DFT results

compound, space group, system, observed, functional, remark, result
La4Ru4SnGeSi2, I4mm, -, -, r2SCAN meta-GGA, -, bulk modulus B 71 GPa
tetragonal GaAl3N4, P-4m2, "substitutional zinc on the aluminum site (site 2 of 2), 1 out of 24", -, HSE06 hybrid DFT, doubtful: it includes the strain energy of another functional's geometry, substitutional energy 5.20 eV
tetragonal Mn2Rh4AlSi, P4/mmm, -, -, SevenNet-0 (machine-learned potential), -, excess enthalpy over a mechanical mixture of Fm-3m MnRh2Al and Fm-3m MnRh2Si 3.204 meV atom⁻¹
rhombohedral Ca2Al3GaB4O14, R3, -, -, HSE06 hybrid DFT, doubtful: it includes the strain energy of another functional's geometry, excess enthalpy over a mechanical mixture of R-3c CaAl2B2O7 and R-3c CaGa2B2O7 -0.335 meV atom⁻¹
tetragonal LuAu4, I4/m, "(100) face, t_film = 9.9 Å", -, BEEF-vdW, -, average DOS within approximately ±0.2 eV of the Fermi level 0.384 states/eV per atom
trigonal HfZrS3Te, P-3m1, "substitutional chlorine on the sulfur site (site 3 of 3), 1 out of 18", -, HSE06+D3(BJ), doubtful: it includes the strain energy of another functional's geometry, substitutional energy 0.15 eV
monoclinic ZnSi3O7, Cc, -, -, r2SCAN meta-GGA, -, unit-cell parameter a 6.945 Å; b 7.867 Å; lattice parameter c 9.155 Å
monoclinic Fe6CoPtNi4, Cm, "neutral platinum-on-nickel antisite (site 1 of 4), supercell size: 36 atoms", -, GGA-PBEsol, -, average DOS within approximately ±0.4 eV of the Fermi level 0.993 states/eV per atom; spin polarisation near the Fermi level -16.74 %; net spin magnetic moment per cell 58.58 Bohr magnetons; max. atomic spin moment m_s 2.658 Bohr magnetons
La9Ru4In5, I4/mmm, -, -, BEEF-vdW, -, average DOS within approximately ±0.4 eV of the Fermi level 0.797 states/eV per atom
orthorhombic PdAg3, Pmmn, "neutral silver-on-palladium antisite, supercell size: 32 atoms", -, GGA-PBEsol, -, average DOS within approximately ±0.4 eV of the Fermi level 0.280 states/eV per atom
orthorhombic InGa2As3, Pmm2, "substitutional beryllium on the gallium site (site 2 of 3), 1 out of 8", -, DFT-LDA, doubtful: it includes the strain energy of another functional's geometry, substitutional energy 0.65 eV
orthorhombic SnZrS3, Pnma, "substitutional tantalum on the zirconium site, 1 out of 8", "undoped SnZrS3 (Pnma): band gap 1.16 eV (powder, optical measurement)", GGA-PBEsol, -, calculated widest DOS gap near the Fermi level E_F 0.520 eV; calculated HOMO-LUMO gap 0.000 eV
MgRh2Si, P4/mmm, "In substituting for Mg, 1 in 8", -, GGA-PBEsol, -, average DOS within approximately ±0.4 eV of the Fermi level 0.310 states/eV per atom
tetragonal Ba2Au4GaGe3, P-4m2, "neutral barium monovacancy, 30-atom supercell, referenced to the pure elements", -, r2SCAN meta-GGA, -, E_f 3.88 eV
orthorhombic Sc2GaAl2N5, F222, -, -, HSE06 hybrid DFT, -, unit-cell parameter a 4.584 Å; b 4.583 Å; lattice parameter c 23.08 Å; mass density 3.886 g/cc; average nearest-neighbour interatomic distance 1.970 Å; mean Sc–neighbor distance (4 nearest neighbors) 2.078 Å
monoclinic RhTaO4, P2/c, "(001) face, t_film = 7.7 Å", -, BEEF-vdW, -, VBM depth below vacuum 6.00 eV
tetragonal BaRh2Zn2, I4/mmm, "substitutional lanthanum on the barium site, 1 out of 5", -, r2SCAN meta-GGA, -, substitutional energy -1.39 eV
trigonal Ta3V8Au, P3m1, "substitutional scandium on the tantalum site (next to 3 Au, 1 Ta and 12 V), dopant: Sc, 11.1%", -, HSE12, -, average DOS within approximately ±0.4 eV of the Fermi level 0.554 states/eV per atom
monoclinic La2PdZn, P21/m, "(110) face, t_film = 10.6 Å", -, MS-PBEl, -, workfunction 3.63 eV
Mn3As, P21/m, "Ge substituting for As, 1 in 8", -, r2SCAN meta-GGA, "doubtful: the cells may be in different spin or electronic states, so their differences needn't come from the stated change", average DOS within approximately ±0.4 eV of the Fermi level 0.465 states/eV per atom; spin polarisation near the Fermi level -7.08 %; net spin magnetic moment per cell 9.227 Bohr magnetons
SrPdAuSn2, P4/nmm, "(100) surface, 9.3 Å film", -, HSE06 hybrid DFT, -, workfunction 4.01 eV
4Hb-tantalum(IV) selenide, P63/mmc, "substitutional tellurium on the selenium site (site 1 of 2), 1 out of 24", -, rev-vdW-DF2, -, average DOS within approximately ±0.4 eV of the Fermi level 0.552 states/eV per atom
C11b HfPd2, -, -, -, LAK, -, calculated E_gap 0.00 eV
monoclinic AgVF6, C2/m, "(100) face, t_film = 3.9 Å", -, GGA-PBEsol, -, average nearest-neighbour interatomic distance 1.850 Å; geometric slab thickness excluding atomic radii 3.322 Å; shortest interatomic distance 1.752 Å